2H β-gallium monoselenide; PBE+D3(BJ); calculated minimum direct band gap: 0.844 eV; vs lab value: smallest direct gap 1.97 eV (powder, diffuse reflectance)
SnTi2Ba3O9 (Cmmm, #65), under uniaxial strain of +2.4% in the [100] direction, other dimensions fixed; DFT (r2SCAN); calculated minimum direct band gap: 2.651 eV
cubic perovskite HgCsF3, +2% isotropic strain within the (001) plane; HSE06+D3(BJ); calculated minimum direct band gap: 4.295 eV
Ga2InP3 (Imm2, #44); DFT-PBEsol; calculated minimum direct band gap: 1.214 eV
HfPtS4, sheet; WC; calculated minimum direct band gap: 1.073 eV
ordered Hf0.5Ti0.5O2 (I41/a, #88); revPBE; calculated minimum direct band gap: 3.481 eV
AlGaZnO4 (R3m, #160), applied [11-20]–[1-100] shear of +2.25%; DFT (LDA); calculated minimum direct band gap: 1.927 eV
HfZrO4 (Pc), -4.5% biaxial strain in the (001) plane; HSE06@PBE; calculated minimum direct band gap: 5.871 eV
hafnium germanate (HfGeO4) (I-4m2, #119), 6 GPa; PBE0; calculated minimum direct band gap: 6.147 eV
InScYN3 (P3m1, #156), +3% isotropic strain within the (0001) plane; PW91; calculated minimum direct band gap: 1.914 eV
BaAl2ZrO6 (P4/mmm); DFT-PBEsol; calculated minimum direct band gap: 2.124 eV
PbAs2O6 (P-31m, #162), 10 GPa; hybrid DFT (HSE06); calculated minimum direct band gap: 4.058 eV
WSSe (P-6m2), +4.5% biaxial strain in the (0001) plane, other dimensions held; DFT (LDA); calculated minimum direct band gap: 1.040 eV; vs lab value: WSSe (alloy, P63/mmc): optical gap 1.77 eV (1 layer, micro-photoluminescence peak)
BiSnSbSe4, 2D slab; SCAN; calculated minimum direct band gap: 0.954 eV
rock-salt indium mononitride; DFT (r2SCAN); calculated minimum direct band gap: 1.287 eV; vs lab value: InN (wurtzite, P63mc): band gap 0.7 eV (298 K, approximate)
MoWS2Se2 (P-6m2), +1.5% biaxial strain in the (0001) plane; r2SCAN+rVV10; calculated minimum direct band gap: 1.075 eV; vs lab value: MoWS2Se2 (alloy, P63/mmc): optical gap 1.74 eV (nanostructure, UV-Vis absorbance)